{"compound": "YAl2BN4", "space_group": "Pm", "method": "DFT-PBE", "mean atomic volume [Å^3/atom]": 12.3}
{"compound": "NaCl-type SnS", "method": "DFT (LDA)", "mean atomic volume [Å^3/atom]": 23.1, "experiment": "volume 24.39 Å³/atom (diffraction)"}
{"compound": "InGaPSb", "space_group": "R3m", "method": "DFT-PBEsol", "mean atomic volume [Å^3/atom]": 27.0}
{"compound": "hexagonal intermetallic BaAu5", "space_group": "P6/mmm", "method": "PET-OMAD-S (machine-learned potential)", "mean atomic volume [Å^3/atom]": 21.4, "experiment": "volume 21.23 Å³/atom (diffraction)"}
{"compound": "monoclinic iron cobalt nickel boride (FeCo2NiB2)", "space_group": "Cm", "system": "-1% biaxial strain in the (010) plane", "method": "PET-OMat-S (machine-learned potential)", "mean atomic volume [Å^3/atom]": 8.7}
{"compound": "stannite Cu2HgSnSe4", "space_group": "I-42m", "method": "DFT-PBEsol", "mean atomic volume [Å^3/atom]": 24.2, "experiment": "volume 24.25 Å³/atom (diffraction)"}
{"compound": "orthorhombic intermetallic NbRe", "space_group": "Cmmm", "method": "DFT-r2SCAN", "mean atomic volume [Å^3/atom]": 16.1}
{"compound": "rock-salt HfN", "space_group": "Fm-3m", "method": "RPBE", "mean atomic volume [Å^3/atom]": 12.0, "experiment": "volume 11.53 Å³/atom (diffraction)"}
{"compound": "TaN", "space_group": "P63/mmc", "system": "-1.5% biaxial strain in the (0001) plane", "method": "DFT-r2SCAN", "mean atomic volume [Å^3/atom]": 10.5, "experiment": "unstrained TaN (P63/mmc): volume 9.89 Å³/atom (diffraction)"}
{"compound": "Mg6S3SeTe2", "space_group": "Pmm2", "method": "DFT-PBEsol", "mean atomic volume [Å^3/atom]": 26.3}
{"compound": "Si3CGe2", "space_group": "Imm2", "system": "+1.5% biaxial strain in the (001) plane", "method": "SevenNet-l3i5 (machine-learned potential)", "remark": "doubtful: it relaxed to a cell whose proportions differ from the given one's by over 8%", "mean atomic volume [Å^3/atom]": 17.6}
{"compound": "zinc-blende GaP", "space_group": "F-43m", "system": "+1% uniaxial strain along [110]", "method": "DFT (LDA)", "mean atomic volume [Å^3/atom]": 20.0, "experiment": "unstrained GaP (F-43m): volume 20.24 Å³/atom (diffraction)"}
{"compound": "ThCr2Si2-type LaPd2As2", "system": "-1% biaxial strain in the (001) plane", "method": "DFT-PBE", "mean atomic volume [Å^3/atom]": 20.0}
{"compound": "TiSnS4", "space_group": "P-3m1", "method": "DFT (LDA)", "mean atomic volume [Å^3/atom]": 19.6}
{"compound": "1T-VTe2", "method": "DFT-PBEsol", "mean atomic volume [Å^3/atom]": 23.6, "experiment": "VTe2 (C2/m): volume 24.47 Å³/atom (diffraction)"}
{"compound": "hexagonal NbReS2Te2", "space_group": "P-6m2", "method": "PBE+D3(BJ)", "mean atomic volume [Å^3/atom]": 21.1}